Simulation summary

Calculations on ZrPtAl (P$\bar{6}$2m) with r2SCAN+rVV10 yield a net moment of 0.00 μB/atom. Calculations on CrB$_2$ (R$\bar{3}$m) with DFT-r2SCAN yield a shear modulus of 251 GPa and a Young's modulus of 582 GPa. Experiment gives CrB2 (P6/mmm) a shear modulus of 175 GPa (single crystal, 300 K, rectangular parallelepiped resonance) and a Young's modulus of 540 GPa. Calculations on Ag$_2$CuAsS$_4$ (I$\bar{4}$) with DFT-HSE06 yield a theoretical band gap of 1.34 eV. Calculations on a Cu$_8$In$_7$CrSe$_8$S$_8$(021) slab (C2) with DFT-r2SCAN yield a surface energy of 0.48 J/m2. With DFT-r2SCAN, we obtain for ScHf$_4$N$_4$ (I4/m) a surface energy of the lowest termination of the easiest face of 1.67 J/m² and a work function of the lowest termination of the easiest face of 2.78 eV. Calculations on Sb$_2$TeS$_2$ (R3m) with DFT-HSE06 yield a theoretical band gap of 1.05 eV. Calculations on Tl$_2$CdTe$_2$ (P2$_1$/c) with DFT-r2SCAN yield a net moment of 0.00 μB/atom. Calculations on Pt$_2$ZnAl (P4/mmm) with DFT-r2SCAN yield a density of 14.05 g/cm³, an energy above competing phases of 16 meV/atom, a cohesive energy of 4.97 eV/atom and a states at Fermi level of 0.22 per eV per atom. With DFT-r2SCAN, we obtain for Lu$_2$Ru$_2$O$_7$ (Fd$\bar{3}$m) (remark: the magnetic order is undecided) a net moment of 0.00 μB/atom. With r2SCAN+rVV10, we obtain for an AgCuZnSnTe$_4$(103) slab (I$\bar{4}$) a surface energy of 0.51 J/m2. Calculations on Li2Ni3Zn4 (P-3m1) with DFT-r2SCAN yield a volume of 11.8 Å³/atom. With derived from HSE06, and from the study of self-trapping (r2SCAN, with the carrier's self-interaction removed), with any spin-orbit correction, we obtain for HfTiO4 (P21212) a theoretical band gap, with any spin-orbit shift, less the depth of the self-trapped electron's level of 3.11 eV. With B3LYP, we obtain for Pb$_7$NiTi$_8$O$_{24}$ (Pm) a density of 6.68 g/cm³ and an energy above competing phases of 35 meV/atom. With DFT-HSE06, we obtain for CdZn2S3 (Cc) a volume of 21.6 Å³/atom. With r2SCAN+rVV10, we obtain for the (010) surface of Gd2Te5 (Cmcm) a work function of 4.97 eV. Calculations on Th$_4$SbTe$_3$ (P4/mmm) with DFT-r2SCAN yield an energy of formation of -1.18 eV/atom. Calculations on a Cs$_2$AgScCl$_6$(111) slab (Fm$\bar{3}$m) with band alignment (HSE06, as a correction to r2SCAN+rVV10) (remark: about 0.8 eV more on a face of like energy) yield a margin for making hydrogen at pH 7 by HSE06 of 1.90 eV. Calculations on a ZnBeGe$_2$N$_4$(110) slab (I$\bar{4}$) with DD-RSH-CAM, as a correction to r2SCAN (remark: from the mean of two faces 0.6 eV apart) yield an electron affinity by DD-RSH-CAM of 2.72 eV and an ionisation energy by DD-RSH-CAM at the most stable face of 7.13 eV. With DFT-r2SCAN, we obtain for a Tb$_3$Ni$_2$B$_2$N$_3$(001) slab (I4/mmm) (remark: on the second side of (001), C next to Tb, H to N and Tb) a barrier to splitting adsorbed CH4 in r2SCAN of 0.93 eV, a barrier to splitting gaseous CH4 in r2SCAN of 0.806 eV and a transition-state energy for splitting CH4 in r2SCAN of 0.81 eV. With r2SCAN+rVV10, we obtain for monoclinic LaBiOS$_2$ a net moment of 0.00 μB/atom. Calculations on the dilute limit of Ag doping in Ti$_8$CN$_4$ (P$\bar{4}$m2) with DFT-r2SCAN yield a heat of solution of Ag of 2.40 eV, a heat of solution of Ag at saturation of 2.40 eV and a change of volume by one atom of Ag of 3.4 Å³. With DFT-r2SCAN, we obtain for DyPtAl (Pnma) an energy of formation of -1.26 eV/atom. Calculations on Mn$_{16}$Rh$_{15}$GaSi$_{16}$ (Cm) with DFT-r2SCAN yield a net moment of 1.25 μB/atom. Calculations on Bi$_6$TeO$_{12}$ (R$\bar{3}$) with r2SCAN+rVV10 yield a theoretical band gap of 2.83 eV.